Calculated properties

GGA-PBE run on CrSi2-type TaGe2, (0001)-oriented surface, 4.5 Å thick film finished: density of states within about 0.2 eV of the Fermi energy = 0.601 states/eV per atom
PET-MAD-S 1.6 (machine-learned potential) run on tetragonal Ga1 Zr2 in I4/mcm finished: formation energy = -0.56 eV per atom; vs measured: formation enthalpy -160.2 kJ/mol, or -0.5535 eV/atom (powder, high-temperature direct synthesis calorimetry)
GGA-PBEsol run on monoclinic Ca3 Mn1 O4 in C2/m, (010)-oriented surface, 6.6 Å thick film (remark: doubtful) finished: largest single-site spin moment (m_max) = 3.738 μB
r²SCAN run on WMoN2 in P3m1 finished: density of states within about 0.2 eV of the Fermi energy = 0.628 states/eV per atom, ⟨v_F⟩ = 3.818 10⁵ m/s
PET-OMat-S (machine-learned potential) run on monoclinic Cr1 Li2 O3 in Cc, (010)-oriented surface, 8.4 Å thick film finished: surface energy σ = 0.83 J/m2
r²SCAN run on monoclinic Al2 As7 Ga5 in Cm, neutral point defect V_Ga (site 4 of 5), 42-site supercell, all Δμ = 0 relative to the elemental phases (remark: doubtful: it includes the strain energy of another functional's geometry) finished: defect formation enthalpy ΔH_f = 3.81 eV
GGA-PBE run on monoclinic Al2 As5 Ga3 in Cm, neutral point defect V_As (site 1 of 3), simulation box of 30 atoms finished: mean radial displacement of the defect's first coordination shell (positive outward) = -0.222 Å, displacement d_max of the most displaced host atom = 0.509 Å
GGA-PBE run on monoclinic HfO2 in P21/c, (010) surface, 10.4 Å film (remark: doubtful: the cell's symmetry or starting geometry may have kept it from a lower structure) finished: conduction band minimum below the vacuum level = 1.97 eV; vs measured: HfO2 (phase not stated): electron affinity 2.5 eV
LDA run on monoclinic Mo1 S2 Se2 W1 in Cm, two-dimensional crystal, 1 ML finished: ionization potential (IP) = 5.76 eV
SCAN run on AlB3P4 in P-43m finished: calculated band gap = 1.27 eV
HSE run on MgZnRh4O8 in F-43m (remark: doubtful: the step to a band edge, which was taken from another method's bands, may not hold here) finished: calculated band gap = 2.85 eV
GGA-PBEsol run on Ni in Fm-3m finished: a-axis length = 3.464 Å, D_calc = 9.383 g cm⁻³, mean distance to the closest neighbouring atom = 2.449 Å, smallest interatomic separation = 2.449 Å; vs measured: a = 3.524 Å (fcc), density 8880 kg/m³ (fcc)
GGA-PBEsol run on monoclinic C1 N1 Ta2 W2 in P2/m, neutral point defect Ta_i, 24-site supercell, all Δμ = 0 relative to the elemental phases (remark: doubtful) finished: defect formation enthalpy ΔH_f = 9.35 eV
PET-OMat-S (machine-learned potential) run on monoclinic Ga4 In2 P1 Sb5 in Pm, neutral point defect V_Ga (site 4 of 4), 24-site supercell, all Δμ = 0 relative to the elemental phases finished: defect formation enthalpy ΔH_f = 2.15 eV
PBE+D3(BJ) run on Pt2SSe2Te in Pm, neutral Pt vacancy (next to 2 S, 3 Se and 1 Te), 24-atom cell finished: mean radial displacement of the defect's first coordination shell (positive outward) = 0.096 Å, displacement d_max of the most displaced host atom = 0.340 Å
GGA-PBEsol run on delta-HfN (remark: doubtful: it includes the strain energy of another functional's geometry) finished: formation energy = -1.89 eV per atom; vs measured: formation enthalpy -373.6 kJ/mol (298 K, Kubaschewski thermochemical tables)
GGA-PBEsol run on trigonal C1 Ge6 Si1 in P3m1, point defect In_Ge (site 3 of 6), 1/24 substitution finished: a-axis length = 3.802 Å, length of lattice vector c = 12.72 Å, average distance from the dopant site to its 4 nearest neighbors = 2.529 Å, per-atom volume change ΔV/V_0 = 1.289 %
HSE06@PBE run on InSe in R3m, sheet, 1 layer finished: ionization potential (IP) = 6.46 eV
GGA-PBE run on Ta3Ge5Si in C2, neutral Ge vacancy (next to 5 Ge and 5 Ta), 27-atom cell finished: density of states within about 0.4 eV of the Fermi energy = 0.346 states/eV per atom
GGA-PBE run on orthorhombic Pt1 Sc2 in Pnma, (001)-oriented surface, 4.1 Å thick film finished: calculated band gap = 0.00 eV
r²SCAN run on calcite-type GaBO3 in R-3c, neutral point defect Li_i, 40-site supercell, all Δμ = 0 relative to the elemental phases (remark: doubtful: it includes the strain energy of another functional's geometry) finished: defect formation enthalpy ΔH_f = 1.98 eV
PBE+D3 run on wurtzite CdTe in P63mc, (10-10) surface, 12.1 Å film (remark: doubtful: it includes the strain energy of another functional's geometry) finished: surface energy σ = 0.37 J/m2
r²SCAN+rVV10 run on H2CoO2 in P-3m1, sheet, 2 layers finished: spin polarization near the Fermi level = -100 %, largest single-site spin moment (m_max) = 2.708 μB
GGA-PBEsol run on orthorhombic Hg1 S1 Se1 Zn1 in Pmm2, point defect Cu_Hg, 1/8 substitution finished: substitution energy E_sub = 0.31 eV
r²SCAN run on orthorhombic Ge1 Ni1 Ru1 Si1 in Pmn21, (010)-oriented surface, 11.0 Å thick film finished: surface energy σ = 2.36 J/m2
LDA run on trigonal Cd1 Hg1 Te2 in P3m1, (11-20)-oriented surface, 9.2 Å thick film finished: ionization potential (IP) = 5.42 eV
GGA-PBEsol run on tetragonal Ni2 P2 Y1 in I4/mmm, (100)-oriented surface, 7.7 Å thick film finished: surface energy σ = 1.75 J/m2
LDA run on tetragonal Au1 La1 Sb2 in P4/nmm finished: formation energy = -0.81 eV per atom
LDA run on hexagonal Hf1 Se2 in P63/mmc, two-dimensional crystal, layer count 4 (remark: doubtful: the cell may not be fully relaxed) finished: density of states within about 0.2 eV of the Fermi energy = 0.171 states/eV per atom
GGA-PBEsol run on Ge3Si5 in Amm2, neutral Si vacancy (site 3 of 4), under +1% of biaxial strain in the (100) plane ({110} on the underlying cubic axes), 32-atom cell, Ge-rich finished: defect formation enthalpy ΔH_f = 3.02 eV
GGA-PBE run on rutile-type VF2, neutral point defect C_i, simulation box of 24 atoms finished: net spin magnetization integrated over the cell = 20 μB
GGA-PBE run on Fe6AlAsN2 in I-42m, (100) surface, 5.2 Å film finished: density of states within about 0.2 eV of the Fermi energy = 0.975 states/eV per atom, spin polarization near the Fermi level = -54.52 %, largest single-site spin moment (m_max) = 1.972 μB